First-principles data

PBE+D3 gives cubic CsSnBr3 (space group Pm-3m) (at 0.5 GPa) a volume of 39.3 Å³/atom.
RPBE gives Ga2BiLaO6 (space group P4/mmm, #123) (pressurized to 2.5 GPa) a calculated smallest direct gap of 2.802 eV.
PET-OMat-S (machine-learned potential) gives a sheet of SbI3 (+1.6% biaxial strain in its plane) an energy relative to the unstrained cell of 1.544 meV/atom and a mean in-plane stress, positive in tension of 0.235 N/m.
PBE0@PBE gives ordered Ge1.5Si1.5N4 (space group Pm, #6) (applied [100]–[010] shear of +1.5%) a calculated band gap of 5.53 eV.
optB88-vdW gives Li2PtGa (space group F-43m) a lowest optical phonon at the zone centre (negative if imaginary) of 139.1 cm⁻¹.
PET-OMat-S (machine-learned potential) gives CuIn (space group Pm-3m, #221) (remark: without LO-TO splitting) a highest zone-center phonon of 118 cm-1.
PBE gives GaBi2ScO6 (space group R3, #146) (at the lattice parameters of ScBi2AlO6) (remark: doubtful) a hole mass (harmonic mean over directions) of 4.537 m_e.
In experiments on unstrained BN (zinc blende (cubic), F-43m), the highest zone-centre phonon is 1056 cm⁻¹ (Raman scattering). PBE predicts that BN (space group F-43m, #216) (-0.8% biaxial strain parallel to (001)) (remark: without LO-TO splitting) has a highest zone-center phonon of 1045 cm-1.
r2SCANh gives ScBN2 (space group P3m1) (on the lattice of AlBN2) a calculated smallest direct gap of 2.766 eV.
PET-OMat-S (machine-learned potential) predicts that HfZrN2 (space group P4/mmm) has a volume of 11.9 Å³/atom.
PBEsol gives AuCu2 (space group P63/mmc, #194) (pressurized to 6 GPa) a density of states within about 0.2 eV of the Fermi level of 0.271 states/eV per atom.
PBE gives IrCoRu2Si8 (space group R-3m, #166) a density of 6.395 g/cm³, a mean distance to the nearest neighbour of 2.398 Å, a lattice constant a of 3.856 Å, a lattice constant c of 41.01 Å and a mean distance from the Ir site to its 8 nearest neighbours of 2.478 Å.
optB88-vdW predicts that TiWS3Se (space group P3m1) has a density of states within about 0.4 eV of the Fermi level of 0.275 states/eV per atom.
WC predicts that CdPbSSe (space group Pmm2, #25) has a volume of 25.5 Å³/atom.
rev-vdW-DF2 predicts that 2H-MoTe2 (space group P63/mmc) (-1% biaxial strain in the (0001) plane) has a strain normal to the (0001) plane of 0.521 %.
MACE-MPA-0 (machine-learned potential) gives rutile SnO2 (space group P42/mnm, #136) (+1% biaxial strain parallel to (001)) a lowest optical phonon at the zone centre (negative if imaginary) of 120.9 cm⁻¹.